{"formula": "CrSbS3", "case": "sheet, +1.2% biaxial strain in its plane", "xc": "GGA-PBEsol", "remark": "doubtful", "work function Φ [eV]": 5.06}
{"formula": "Si", "observed": "band gap 1.12 eV (diamond structure)", "xc": "HSE06@PBE", "calculated electronic band gap [eV]": 1.15}
{"formula": "1T-TiSe2", "sg": "P-3m1, trigonal", "case": "at 1 GPa", "xc": "vdW-DF-C09", "remark": "without LO-TO splitting", "highest-frequency Γ mode without LO–TO splitting [cm^-1]": 314}
{"formula": "BiPSe4", "sg": "Cmcm, orthorhombic", "xc": "GGA-PBEsol", "remark": "without LO-TO splitting", "highest-frequency Γ mode without LO–TO splitting [cm^-1]": 424}
{"formula": "Ti3CrW2N6", "sg": "P-6, hexagonal", "xc": "GGA-PBEsol", "remark": "doubtful", "N(E) within ~0.4 eV of E_F [states/eV per atom]": 0.286}
{"formula": "L12 LaSn3", "sg": "Pm-3m", "case": "+0.75% uniaxial strain along [001]", "observed": "unstrained LaSn3 (Pm-3m): volume 27.34 Å³/atom (diffraction)", "xc": "GGA-PBEsol", "volume per atom [Å³ per atom]": 26.5}
{"formula": "SnHf3O8", "sg": "P3m1, trigonal", "case": "+1.6% biaxial strain in the (0001) plane", "xc": "HSE06@PBE", "calculated smallest valence-to-conduction band gap at the same k-point [eV]": 5.546}
{"formula": "ordered Hf0.5Zr0.5SnTe4", "case": "isolated sheet", "xc": "DFT-LDA", "N(E) within ~0.2 eV of E_F [states/eV per atom]": 0.353}
{"formula": "Mg4TiSnO8", "sg": "F-43m, cubic", "xc": "GGA-PBEsol", "remark": "without LO-TO splitting", "highest-frequency Γ mode without LO–TO splitting [cm^-1]": 736}
{"formula": "CaZrIr6Si4", "sg": "P6/mmm", "case": "at 3 GPa", "xc": "GGA-PBE", "N(E) within ~0.4 eV of E_F [states/eV per atom]": 0.350}
{"formula": "YCu3S3", "sg": "R-3, rhombohedral", "xc": "SevenNet-0 (machine-learned potential)", "formation energy per atom [eV per atom]": -0.85}
{"formula": "TiTaW2", "sg": "P-3m1", "case": "+2% uniaxial strain along [11-20], other dimensions held", "xc": "PET-OMAD-S (machine-learned potential)", "ΔE vs. the undeformed cell [meV/atom]": 5.128, "longitudinal stress in uniaxial tension (+) or compression (−) [GPa]": 5.040}
{"formula": "cuprostibite (Cu2Sb)", "observed": "volume 16.28 Å³/atom (diffraction)", "xc": "AM05", "volume per atom [Å³ per atom]": 15.7}
{"formula": "ordered Sc0.25Al0.75N", "sg": "P-43m, cubic", "xc": "rVV10", "volume per atom [Å³ per atom]": 11.7}
{"formula": "SrCu3AuSb2", "sg": "R3m, rhombohedral", "xc": "GGA-PBEsol", "volume per atom [Å³ per atom]": 19.7}
{"formula": "NaLaHf2O6", "sg": "P4/mmm, tetragonal", "xc": "r²SCAN", "remark": "doubtful", "electron effective mass m* [m_e]": 1.28}
{"formula": "TaMo2W4Al", "sg": "P4/mmm", "xc": "MACE-MPA-0 (machine-learned potential)", "c44 [GPa]": 91.22, "Voigt-Reuss-Hill Poisson ratio ν_VRH": 0.353, "v_L (polycrystal) [km/s]": 5.292, "speed of sound (shear waves, polycrystal) [km/s]": 2.522, "Θ_D (elastic) [K]": 335.1}
{"formula": "Co2NiSi6", "sg": "I4/mmm", "xc": "GFN1-xTB (tight binding)", "remark": "without LO-TO splitting", "highest-frequency Γ mode without LO–TO splitting [cm^-1]": 374}
{"formula": "ordered W0.5Mo0.5O3", "sg": "P4mm, tetragonal", "xc": "SevenNet-l3i5 (machine-learned potential)", "lowest zone-center optical phonon frequency (negative if imaginary) [cm^-1]": -106.1}
{"formula": "SbP5As6", "sg": "Cm, monoclinic", "xc": "GGA-PBE", "mass density [g/cm3]": 4.233, "nearest-neighbor distance averaged over all atoms [Å]": 2.437, "lattice constant a [Å]": 6.302, "unit cell dimension b [Å]": 10.92, "c lattice constant [Å]": 8.537, "β (conventional cell) [°]": 104.2}
{"formula": "CoAuCu2Sn4", "sg": "P3m1", "case": "at 4.5 GPa", "xc": "DFT-LDA", "N(E) within ~0.2 eV of E_F [states/eV per atom]": 0.373}
{"formula": "Ti8CN7", "sg": "Cmmm, orthorhombic", "xc": "PET-OMat-S (machine-learned potential)", "bulk elastic modulus [GPa]": 274}
{"formula": "NaCdHBr2", "sg": "Pmmm", "case": "on the lattice of NaZnHBr2", "xc": "GGA-PBEsol", "nearest-neighbor distance averaged over all atoms [Å]": 2.427, "average distance from the Cd site to its 2 nearest neighbors [Å]": 1.756}
{"formula": "ordered Hg0.5Zn0.5S0.5Se0.5", "sg": "R3m, rhombohedral", "case": "-3.6% uniaxial strain along [0001]", "xc": "HSE", "calculated electronic band gap [eV]": 0.96}
{"formula": "InGaN2", "sg": "P-4m2", "case": "+1.5% uniaxial strain along [001]", "xc": "DFT-LDA", "ΔE vs. the undeformed cell [meV/atom]": 1.165, "longitudinal stress in uniaxial tension (+) or compression (−) [GPa]": 1.950}
{"formula": "Mg2TiGeO6", "sg": "R3, rhombohedral", "case": "+1.5% biaxial strain in the (0001) plane", "xc": "PBE0", "calculated electronic band gap [eV]": 5.61}
{"formula": "ordered Cs0.6Rb0.4Br0.4I0.6", "sg": "I4/mmm, tetragonal", "case": "+1.6% uniaxial strain along [001]", "xc": "PET-OMAD-S (machine-learned potential)", "volume per atom [Å³ per atom]": 49.9}
{"formula": "Li4SrSe2F2", "sg": "P4/mmm, tetragonal", "xc": "PET-MAD-S 1.6+D3(BJ) (machine-learned potential)", "lowest zone-center optical phonon frequency (negative if imaginary) [cm^-1]": -60.77}
{"formula": "CsInS2", "sg": "I4/mcm, tetragonal", "xc": "WC", "harmonic mean of the directional hole effective masses [m_e]": 0.683}
{"formula": "Sn2SiGeS4Se4", "sg": "C2", "xc": "GGA-PBEsol", "calculated smallest valence-to-conduction band gap at the same k-point [eV]": 1.634}
{"formula": "CaNiOS", "sg": "Pmmm", "xc": "GGA-PBEsol", "N(E) within ~0.2 eV of E_F [states/eV per atom]": 0.559, "average v_F [10⁵ m/s]": 3.613, "spin polarization P close to the Fermi level [%]": -60.10, "maximum spin magnetic moment on a single atom [Bohr magnetons]": 0.663}
{"formula": "HfZr2CN2", "sg": "C2/m, monoclinic", "case": "+0.5% biaxial strain in the (001) plane", "xc": "GGA-PBE", "N(E) within ~0.4 eV of E_F [states/eV per atom]": 0.275}